1. monoclinic KSiH3 (potassium silanide) (space group #11): HSE06 computed bandgap 2.75 eV
2. rhombohedral Zr3Li2N4 (space group #166), spin-orbit: if heavy: isotropic Eliashberg theory in r2SCAN superconducting T_c within the isotropic approximation to Eliashberg theory 17.3 K
3. triclinic ordered Hf0.25Zr0.5Ti0.25O2 (space group #2), (-211) slab: r2SCAN surface energy σ 1.18 J/m²
4. rhombohedral Ga2CaSi2As2 (space group #166): r2SCAN shear modulus G 52 GPa, modulus of elasticity 125 GPa
5. tetragonal PdCaSi3 (space group #107): PBEsol shear modulus G 38 GPa, modulus of elasticity 101 GPa
6. orthorhombic Sn2Rb2O3 (space group #59): r2SCAN volume 23.3 Å³ per atom [expt.: Sn2Rb2O3 (R-3m): volume 23.07 Å³/atom (diffraction)]
7. Tl2Pd2O5 (space group P42/mmc): r2SCAN formation energy per atom -0.64 eV per atom
8. cubic NdSr3O4 (space group #221), (310) slab: r2SCAN surface energy σ 0.80 J/m²
9. tetragonal MgK2H4 (space group #139): HSE06 computed bandgap 4.56 eV
10. trigonal InZn2Ag3 (space group #164): r2SCAN rms Fermi velocity 12.93 10⁵ m/s, plasma frequency for light polarized along a 7.97 eV, plasma frequency for light polarized along b 7.97 eV, plasma frequency ω_p along c 6.77 eV
11. RhSiTe (space group P21/c), gap: own, wavelength: 2000, thickness: 500: r2SCAN with independent particles and HSEsol's gap spread in the absorption edge across light polarizations 0.06 eV, linear absorption coefficient at a wavelength of 2000 nm 0.00 per μm, photovoltaic efficiency limit for an absorber thickness of 500 nm 23.5 %, high-frequency dielectric constant ε_∞ in the independent-particle approximation 17.75
12. half-Heusler ScPdBi (space group F-43m), (100) surface: r2SCAN surface energy σ 1.09 J/m²
13. rhombohedral TaTi7Fe6CaNaO24 (space group #146): r2SCAN+U mass per unit volume 5.12 g/cm^3, energy relative to the most stable decomposition products 34 meV atom⁻¹
14. LiGaSb4 (space group F222): r2SCAN+rVV10 with independent particles and G0W0's gap spread in the absorption edge across light polarizations 0.17 eV, high-frequency dielectric constant ε_∞ in the independent-particle approximation 18.96, photovoltaic efficiency limit for an absorber thickness of 30 nm 14.1 %, linear absorption coefficient at a wavelength of 589 nm 55.42 per μm
15. BaTa2Si4O14 (space group Pc): a learned potential, harmonic, on a structure that the potential relaxed and DFT didn't lowest Γ-point optical phonon frequency from a machine-learned potential (negative if imaginary) 63 1/cm, ML-potential frequency of the top Gamma-point phonon excluding the LO shift 1247 1/cm, lowest cell-doubling zone-boundary phonon frequency (MLIP, imaginary modes shown as negative) 48 1/cm, wavenumber of the largest imaginary mode from a machine-learned force field (written as negative, 0 if absent) 0 1/cm, highest phonon frequency from a machine-learned interatomic potential 1310 1/cm, mean phonon frequency ⟨ω⟩ (MLIP) 478 1/cm
16. CsK2Sb (space group Fm-3m), (100) surface: r2SCAN+rVV10 surface energy σ 0.41 J/m²
17. PtSe (space group R-3m), spin-orbit: if heavy: the Boltzmann equation for a metal (on r2SCAN's electron-phonon coupling, with PBEsol's spin-orbit correction) phonon-limited electrical resistivity at room temperature (r2SCAN, including any spin-orbit correction) 20.82 micro-ohm cm, lowest principal resistivity ρ_min at room temperature (phonon scattering only) 16.53 micro-ohm cm, resistivity anisotropy ρ_max/ρ_min 2.62, r2SCAN electron mean free path at room temperature, including any spin-orbit correction 6.0 nm, Drude momentum relaxation time of electrons at room temperature in r2SCAN, with any spin-orbit coupling correction included 9.1 fs, ρ(300 K) for 8 nm × 8 nm wire (r2SCAN, SOC-corrected where applicable) 27.6 micro-ohm cm
18. orthorhombic GaNbSi (space group #43): r2SCAN net magnetization 0.00 μB/atom
19. tetragonal Bi2SrKO6 (space group #121): r2SCAN volume 15.0 Å³ per atom
20. rhombohedral AlSe (aluminum monoselenide) (space group #160): HSE06+D3 computed direct gap E_g^dir 3.06 eV, computed energy gap including spin-orbit interaction 1.68 eV, mass per unit volume 3.68 g/cm^3, energy relative to the most stable decomposition products 40 meV atom⁻¹
21. rhombohedral barium titanate: r2SCAN high-frequency dielectric constant 5.24, lowest zone-centre optical mode frequency 170 1/cm, maximum phonon frequency ω_max at Γ (with NAC) 708 1/cm, mean polar phonon frequency 224 1/cm [expt.: BaTiO3 (P4mm): electronic permittivity 5.4]
22. monoclinic Sc2LaBaTlSe2S4 (space group #9), temperature: 300: HSE06 HSE06 BTE lattice thermal conductivity κ_L in the best-conducting direction at room temperature 0.78 W/(m·K), average isotopically pure lattice thermal conductivity at room temperature (BTE, HSE06) 0.57 W/(m·K), fractional four-phonon scattering rate Γ_4/Γ_tot of heat-carrying phonons at room temperature from the HSE06 Boltzmann transport equation (BTE) 14.1 %, Λ_50 at room temperature (phonon BTE, HSE06) 9.6 nm, κ_L along a at room temperature (HSE06, BTE) 0.64 W/(m·K), lattice thermal conductivity κ_b at room temperature from HSE06 BTE calculations 0.43 W/(m·K)
23. tetragonal PbGe4Si3 (space group #121): HSE06 computed bandgap 0.51 eV
24. tetragonal ordered Mg0.5Hg0.25Zn0.25Se (space group #121): r2SCAN+rVV10 mass per unit volume 5.09 g/cm^3, energy relative to the most stable decomposition products 29 meV atom⁻¹, cohesive energy of the solid 3.09 eV per atom
25. trigonal CaGeSi4 (space group #164): PBEsol net magnetization 0.00 μB/atom
26. orthorhombic VSO4 (space group #63): r2SCAN volume 11.4 Å³ per atom
27. Cu3Ti-type SnCu3, (001) slab: r2SCAN WF 4.57 eV
28. orthorhombic InRbBr2 (space group #62): an independent-particle absorption spectrum (r2SCAN, shifted to HSE06's gap) computed energy of the absorption threshold above the fundamental gap 0.10 eV, Δn at 589 nm 0.609
29. trigonal WCrYO6 (space group #149): r2SCAN (remark: the magnetic order is undecided) net magnetization 0.00 μB/atom
30. Sc5Ni2Au3Sn3Bi2 (space group Imm2): HSE06 formation energy per atom -0.78 eV per atom
31. Bi2FeScO6 (space group P21): r2SCAN formation energy per atom -1.99 eV per atom
32. Ga2BP3N8 (space group R3), (13-41) surface: r2SCAN (remark: may be polar) surface energy σ 1.94 J/m²